Compound, Space group, System, Functional, Remark, Result, lab value
Y2Se3, R-3c, -, r²SCAN+SOC, -, conduction-band effective mass 0.88 m0, -
Ag3BiTe4, I4/mmm, -, GGA-PBEsol, -, C33 134.3 GPa; C44 12.69 GPa; ν_VRH 0.359; vL (polycrystal) 3.322 km s⁻¹; shear sound speed (polycrystalline) 1.557 km s⁻¹; θD from elastic constants 176.0 K, -
Ga4 Hg1 P4 Se1, #160, -, DD-RSH-CAM, -, computed band gap 1.69 eV, -
Nb2GaC MAX phase, P63/mmc, "+1.5% biaxial strain in the (0001) plane, other dimensions held", mBEEF, -, computed band gap 0.00 eV, -
AuCrS2 (gold chromium sulfide), #166, ε_biax = +1% in the (10-10) plane, WC, -, magnetization M 0.00 μ_B/atom, -
Ti-Ag-Al compound TiAgAl3, #156, cell parameters taken from TiCuAl3, HSE, -, density of states N(E) averaged over approximately EF ± 0.2 eV 0.449 states/eV per atom, -
B2 Lu2 O4 S1 Se1, #8, -, r²SCAN+D3(BJ), doubtful, hole eff. mass (directional harmonic avg.) 0.739 m0, -
ordered Mg0.5Hg0.5Te, #122, -, HSE, -, lowest optical-branch frequency at the BZ center (negative for an imaginary mode) 29.30 1/cm, -
fluorite-type MgF2, #225, -, LDA, -, computed direct band gap 7.155 eV, MgF2 (P42/mnm): band gap = 12.4 eV (reflectance)
Ti-Co-Al compound Ti2CoAl3, #166, at 8 gigapascals, GGA-PBEsol, -, density of states N(E) averaged over approximately EF ± 0.2 eV 0.990 states/eV per atom, -
Br1 Cl1 O4 Pb2 Sb2, #38, +0.8% axial strain in the [001] direction, LAK, -, computed band gap 2.53 eV, -
SnPbC2Si8, P1, -, GGA-PBEsol, -, density of states N(E) averaged over approximately EF ± 0.4 eV 0.176 states/eV per atom; maximum zone-centre phonon frequency ω_max of the modelled cell 785.1 1/cm, -
Mo1 S2 Se2 Sn1, #187, -, BEEF-vdW, doubtful: it relaxed to a cell whose proportions differ from the given one's by over 8%, density of states N(E) averaged over approximately EF ± 0.2 eV 0.430 states/eV per atom, -
Mg-La-Zn compound Mg2LaZn2, #139, ε_biax = -2% in the (110) plane, r²SCAN, without LO-TO splitting, highest phonon wavenumber at q = 0 (without LO–TO splitting) 286 1/cm, -
SrMn2Sb2 (strontium manganese antimonide), #164, ε_biax = -2% in the (0001) plane, HSE, not the ground state; doubtful: it relaxed to a cell whose proportions differ from the given one's by over 8%, lowest optical-branch frequency at the BZ center (negative for an imaginary mode) 66.46 1/cm, -
W-Mo-Pt-Ni compound WMoPtNi, #47, -, r²SCAN, -, density of states N(E) averaged over approximately EF ± 0.2 eV 0.831 states/eV per atom; average Fermi velocity 3.424 10⁵ m/s; direction-averaged Drude plasma frequency 5.480 eV; ρ × λ (directional average) 8.699 10⁻¹⁶ Ω m², -